1. TiWGe2Si2 in F222: WC DOS near EF (about ±0.4 eV) 0.352 states/eV per atom
2. InSn in P4/mmm: r²SCAN mean atomic volume 27.1 Å^3/atom
3. trigonal Sn₂SiGe₃ in P3m1: MS2 DOS near EF (about ±0.2 eV) 0.030 states/eV per atom
4. trigonal Pt₃Pd₂Cu intermetallic in P-3m1: DFT-LDA DOS near EF (about ±0.2 eV) 1.572 states/eV per atom
5. tetragonal SnBe₂SiP₄ in I-4, (001) biaxial strain, ε∥ = +3%, ε⊥ = 0: MACE-MPA-0 (machine-learned potential) strain energy 16.63 meV/atom, mean in-plane stress (negative in compression) 4.516 GPa
6. monoclinic PtPd₂Rh₃La₃Ca₃ in C2: GGA-PBEsol (remark: doubtful: it relaxed to a cell whose proportions differ from the given one's by over 8%) DOS near EF (about ±0.4 eV) 0.386 states/eV per atom, highest Γ-point phonon frequency of the simulation cell 195.2 cm^-1, mixing energy relative to CaLaRhPt and CaLaRhPd in the Amm2 structure -1.233 meV/atom
7. orthorhombic rubidium niobium oxide Rb₃NbO₄ in Imm2: AM05 calculated bandgap 3.16 eV
8. trigonal Co₅NiPt₃ intermetallic in P31m: PET-OMat-S (machine-learned potential) heat of formation -0.01 eV/atom
9. cubic gold(I) iodide (AuI) in F-43m: GGA-PBEsol mean atomic volume 32.4 Å^3/atom; vs lab value: AuI (P42/ncm): volume 32.48 Å³/atom (diffraction)
10. tetragonal ordered Ge₀.₂₅Si₀.₇₅C in P-4m2, under uniaxial strain of -1.5% in the [001] direction: GGA-PBEsol (remark: without LO-TO splitting) highest phonon wavenumber at q = 0 (without LO–TO splitting) 891 cm^-1
11. gamma-silicon nitride in Fd-3m, under uniaxial strain of +3% in the [111] direction: GGA-PBEsol (remark: without LO-TO splitting) highest phonon wavenumber at q = 0 (without LO–TO splitting) 925 cm^-1; vs lab value: unstrained Si3N4 (P63/m): highest zone-centre phonon 1047 cm⁻¹ (Raman)
12. orthorhombic Li₄Cs₂AsSb in Pmm2: DD-r2SCANH calculated min. direct gap 1.822 eV
13. tetragonal Ru₂BaGeAs in I4mm: PET-OMat-S (machine-learned potential) mean atomic volume 21.9 Å^3/atom
14. triclinic Hf₂Cl₄IBr₃ in P1: HSE06+D3 highest Γ-point phonon frequency of the simulation cell 297.6 cm^-1, mixing energy relative to HfCl₂Br₂ and HfCl₂I₂ in the P2/c structure 1.162 meV/atom
15. orthorhombic ordered Ge₀.₂₅Si₀.₇₅ in Cmcm, ε_biax = -2.25% in the (001) plane: PET-MAD-S 1.6 (machine-learned potential) mean atomic volume 20.1 Å^3/atom
16. triclinic TlScLi₂S₂Se₂ in P1: GGA-PBEsol static k value 10.5
17. chalcopyrite CdSiAs2 in I-42d, +2% biaxial strain in the (100) plane, other dimensions held: r²SCAN lowest ω_opt(Γ) (< 0 if imaginary) 53.76 cm^-1
18. orthorhombic HgCd₂S₂Te in Imm2: HISS (remark: without LO-TO splitting) highest phonon wavenumber at q = 0 (without LO–TO splitting) 283 cm^-1
19. monoclinic Nb₅Ta intermetallic in C2/m: GGA-PBEsol mean atomic volume 17.5 Å^3/atom
20. tetragonal dihafnium nitride (Hf₂N) in I4₁/amd, using the Ti₂N cell parameters: MS2 calculated bandgap 0.00 eV
21. cubic VWTaRu intermetallic in F-43m: DFT-LDA lowest ω_opt(Γ) (< 0 if imaginary) 172.7 cm^-1
22. Hf3Pt2Au in P4/mmm: GGA-PBEsol lowest ω_opt(Γ) (< 0 if imaginary) 43.07 cm^-1
23. tetragonal ZnK₂MgH₂F₄ in I4/mmm: DFT-LDA mean atomic volume 12.3 Å^3/atom
24. tetragonal HgBeGe₂As₄ in I-42m: HSEsol mean atomic volume 21.7 Å^3/atom
25. tetragonal calcium zinc sulfide CaZn₄S₅ in I-4m2: GGA-PBEsol heat of formation -1.00 eV/atom
26. tetragonal Sc₃Ti₃Ru₂Al₄ intermetallic in I4/mmm, sheared by +4.5% between the [100] and [001] axes: GGA-PBEsol DOS near EF (about ±0.4 eV) 0.773 states/eV per atom, strain energy 8.483 meV/atom, stress in shear 3.738 GPa
27. PbSi3CGe3 in Amm2, +2.25% biaxial strain in the (010) plane: r²SCAN cell length a 3.762 angstrom, b lattice parameter 8.157 angstrom, lattice parameter c 10.32 angstrom, ρ 5.468 g/cm3, mean nearest-neighbour distance 2.256 angstrom, shortest Si nearest-neighbour distance 1.947 angstrom
28. orthorhombic Ba₆Sr₂MgCa₃ intermetallic in Imm2, under uniaxial strain of +1.5% in the [100] direction: HSE mean atomic volume 54.3 Å^3/atom
29. Cs2K2Mg4SbP3 in I4mm, on the lattice of Cs2K2Mg4SbAs3: r2SCANh calculated min. direct gap 2.021 eV
30. orthorhombic titanium tungsten silicide TiWSi₄ in F222: GGA-PBEsol heat of formation -0.54 eV/atom
31. rhombohedral lead cadmium tin telluride Pb₂CdSnTe₄ in R3m: GGA-PBEsol lowest ω_opt(Γ) (< 0 if imaginary) 43.24 cm^-1, average κL at 300 K 1.017 W/mK, phonon thermal conductivity perpendicular to the c-axis at 300 K 1.009 W/mK, lattice thermal conductivity in the c direction at 300 K 1.035 W/mK, lattice thermal conductivity (κxx + κyy + κzz)/3 at 300 K with one isotope per element 1.019 W/mK
32. tetragonal zirconium tantalum niobium nitride ZrTaNb₂N₄ in P4mm: OFR2 heat of formation -1.37 eV/atom